## Ti2CoSb in P21/m, monoclinic
LDA results
density of states N(E) averaged over approximately EF ± 0.2 eV: 0.851 states/eV per atom

## Pt3Al5 in C2/m, monoclinic
EAM (force field) results
remark: doubtful: it relaxed to a cell whose proportions differ from the given one's by over 8%
bulk elastic modulus: 160 GPa

## BaFeSO6 in P312, trigonal
PET-OMat-S+D3(BJ) (machine-learned potential) results
Voigt–Reuss–Hill shear modulus: 44.65 GPa
E_VRH: 116.8 GPa
elastic stiffness constant C11: 194.8 GPa
elastic stiffness constant C12: 87.16 GPa
elastic stiffness constant C13: 55.99 GPa
elastic stiffness constant C33: 143.9 GPa

## Hf2ZrVMn2Si4 in Cm, monoclinic, under uniaxial strain of +0.8% in the [010] direction
r2SCAN results
E_strained − E_unstrained: 0.578 meV per atom
uniaxial stress (tension positive): 1.419 GPa

## HfZrZn12In2 in I4/mmm, tetragonal, at the lattice parameters of HfZrPd12In2
r2SCAN results
mean NN distance: 2.804 angstrom
Zn-site bond length averaged over the 12 nearest neighbours: 2.825 angstrom

## Pt2AgIn4 in R-3m, rhombohedral
MACE-MPA-0 (machine-learned potential) results
heat of formation: -0.4 eV atom⁻¹

## Pb2Hg3S2Te3 in Imm2, orthorhombic, at p = 6 GPa
r2SCAN results
mean atomic volume: 25 Å³ per atom

## Cs2KHS2O8 in C2/m, monoclinic, at the lattice parameters of Cs2KHSe2O8
HSE06 results
electron effective mass m*: 0.51 m_0

## Zr2Ti5C3N4 in R3m, rhombohedral, ε_biax = +2.4% in the (0001) plane
r2SCAN results
mean atomic volume: 11 Å³ per atom

## dicalcium manganate (Ca2MnO4) in I4/mmm, tetragonal, at the lattice parameters of Ca2TaO4
r2SCAN results
total magnetic moment per atom: 0.4 μB/atom

## strontium orthovanadate (Sr3V2O8) in C2, monoclinic, ε_biax = +1.6% in the (001) plane
DD-r2SCANH results
calculated Eg (direct): 6.558 eV
measured: unstrained Sr3V2O8 (R-3m): band gap = 3.45 eV (powder, 295 K, UV-visible diffuse reflectance)

## Zr3TiTa2Ge4 in Amm2, orthorhombic
r2SCAN results
density of states N(E) averaged over approximately EF ± 0.2 eV: 0.406 states/eV per atom

## Ba4Al6O12Te in I-43m, cubic
MN15-L results
calculated Eg (direct): 2.547 eV

## Hf3TeS5 in P31m, trigonal
rev-vdW-DF2 results
hole conductivity effective mass (directional harmonic mean): 0.359 m_0

## GeSbTe3 in P21/m, monoclinic, +2.25% shear, axes [010] and [100]
rev-vdW-DF2 results
remark: doubtful
density of states N(E) averaged over approximately EF ± 0.2 eV: 0.587 states/eV per atom

## Zr4N3 in R3m, -1.6% biaxial strain in the (0001) plane
r2SCAN results
E_strained − E_unstrained: 9.413 meV per atom
mean in-plane stress σ∥ (positive = tensile): -7.093 GPa